DFT results

| Formula | Space group | Case | Theory | Calculated bandgap energy [eV] | measured |
|---|---|---|---|---|---|
| MgTe (magnesium telluride) | R-3m | under biaxial strain of +1% in the (0001) plane | DD-r2SCANH | 3.3 | unstrained MgTe (F-43m): band gap = 3.5 eV (quoted in the Experimental column of Table 1) |
| Hf4MoPd | P4/mmm | - | LDA | 0.0 | - |
| Cs4Si2As3P | Cm | - | evGW@r2SCAN | 2.5 | - |
| TaNb2Mo5 | I4/mmm | under biaxial strain of -0.5% in the (001) plane | PBEsol | 0.0 | - |